Compound  Symmetry  Functional  Remark  Result  experiment
Mo2RuAl9  P312  DFT (PBEsol)  -  c33 259.6 GPa; c44 94.77 GPa; VRH Poisson's ratio 0.260; longitudinal sound velocity vl (polycrystalline) 7.103 km s⁻¹; transverse acoustic velocity vT in polycrystalline form 4.048 km s⁻¹; θD from the mean sound velocity 544.9 K  -
Ti3Zn6SiGe2  C2/m  PET-MAD-S 1.6 (machine-learned potential)  -  Voigt–Reuss–Hill shear modulus 55.78 GPa; Young's modulus (Voigt–Reuss–Hill average) 142.5 GPa; max. Γ phonon freq. (computed cell) 316.3 cm⁻¹; E_mix (ref. TiZn₂Si and TiZn₂Ge, both P4/mmm) 0.537 meV per atom; VRH Poisson's ratio 0.277; longitudinal sound velocity vl (polycrystalline) 5.171 km s⁻¹  -
KN₃  No. 123  DFT-LDA  without LO-TO splitting  highest phonon wavenumber at q = 0 (without LO–TO splitting) 2209 cm⁻¹  KN3 (I4/mcm): highest zone-centre phonon = 2002 cm⁻¹ (infrared)
BeP₂Si  No. 122  PET-OMAD-S (machine-learned potential)  -  c44 78.41 GPa; VRH Poisson's ratio 0.227; longitudinal sound velocity vl (polycrystalline) 8.421 km s⁻¹; transverse acoustic velocity vT in polycrystalline form 5.006 km s⁻¹; θD from the mean sound velocity 648.3 K  -
Ca₅NbO₆  No. 12  WC  doubtful: a missing or small moment may come from starting with too little spin, or none  near-Fermi-level density of states (DOS, window half-width ≈ 0.4 eV) 0.492 states/eV per atom  -
MgZnGeO4  Imma  r2SCAN+D3(BJ)-ATM  -  max. Γ phonon freq. (computed cell) 769.8 cm⁻¹; E_mix (ref. Mg₂GeO₄ and Zn₂GeO₄, both Fd-3m) -3.243 meV per atom  -
BiGaInP  No. 156  DFT (PBEsol)  without LO-TO splitting  highest phonon wavenumber at q = 0 (without LO–TO splitting) 318 cm⁻¹  -
Ca₂OS  No. 166  DFT (PBEsol)  -  hole effective mass mh* harmonically averaged over directions 0.580 m_0; Voigt–Reuss–Hill shear modulus 49.26 GPa; Young's modulus (Voigt–Reuss–Hill average) 122.6 GPa; c11 135.9 GPa; c12 55.36 GPa  -